NiLa2Sb2 in P63/mmc, hexagonal | r2SCAN+rVV10 | atomic volume 27.8 Å³ per atom
SnInSc in Cmcm, orthorhombic | r2SCAN | atomic volume 23.2 Å³ per atom
VSe2Br2 in P-1, triclinic | r2SCAN+rVV10 | atomic volume 25.1 Å³ per atom
Bi2CoHf6 in P-62m, hexagonal | r2SCAN+rVV10 | atomic volume 21.0 Å³ per atom
RhI3 in C2/m, monoclinic | r2SCAN+rVV10 | atomic volume 32.7 Å³ per atom
OsSb in P63/mmc, hexagonal | r2SCAN | atomic volume 19.8 Å³ per atom
Y8C3O2 in C2/m | r2SCAN+rVV10 | atomic volume 19.6 Å³ per atom
La9Al5S21 in P63 | HSE06 | atomic volume 23.3 Å³ per atom
WZnMg2O6 in R3, rhombohedral | r2SCAN | atomic volume 10.6 Å³ per atom
Ga15MoSi8Te8 in C2, monoclinic | r2SCAN+rVV10 | atomic volume 25.5 Å³ per atom
CdHgO2 in C2/m, monoclinic | r2SCANh | atomic volume 16.0 Å³ per atom; vs measured: volume 15.04 Å³/atom (diffraction)
Sc5Si2Te2 in Cmce, orthorhombic | r2SCAN | atomic volume 21.4 Å³ per atom
Ba3LiN in C2/m, monoclinic | r2SCAN | atomic volume 40.1 Å³ per atom
Ti2HfN3 in P-3m1, trigonal | r2SCAN | atomic volume 10.3 Å³ per atom
LiIn5S8 in F-43m | r2SCAN | atomic volume 22.6 Å³ per atom
FeSb3O6 in Cmc21, orthorhombic | r2SCAN+U | atomic volume 16.3 Å³ per atom
Bi2Ga2Y5 in Cmce, orthorhombic | r2SCAN | atomic volume 27.6 Å³ per atom
Ti4N5 in I4/m | r2SCAN | atomic volume 10.2 Å³ per atom
NaSbBr4 in P2/c, monoclinic | r2SCAN+rVV10 | atomic volume 31.5 Å³ per atom
Hf8SiC3N16 in P-3m1, trigonal | r2SCANh | atomic volume 12.6 Å³ per atom
InSc2N in P63/mmc, hexagonal | r2SCAN | atomic volume 17.1 Å³ per atom
Rh5Mg3B2 in P4/mbm, tetragonal | r2SCAN | atomic volume 13.0 Å³ per atom
TiMg2O4 in Cmmm, orthorhombic | r2SCAN+U | atomic volume 10.8 Å³ per atom
Co2HfB2 in I4/mmm, tetragonal | r2SCAN | atomic volume 10.0 Å³ per atom
Sn4AuRh2 in R-3m, rhombohedral | r2SCAN | atomic volume 21.0 Å³ per atom
Al2IrO6 in P321 | r2SCAN | atomic volume 9.4 Å³ per atom
SmNiAs in P-6m2 | r2SCAN | atomic volume 19.0 Å³ per atom
Hf8SiC15N32 in P1, triclinic | r2SCANh | atomic volume 16.4 Å³ per atom
Sc2CuSb4 in P-4m2 | r2SCAN | atomic volume 23.1 Å³ per atom
Ni4CaO6 in Cmcm, orthorhombic | r2SCAN | atomic volume 9.7 Å³ per atom
ZrBiO4 in P-1, triclinic | r2SCAN+D4 | atomic volume 13.1 Å³ per atom
AuCu II | r2SCAN | atomic volume 14.6 Å³ per atom; vs measured: volume 14.44 Å³/atom (diffraction)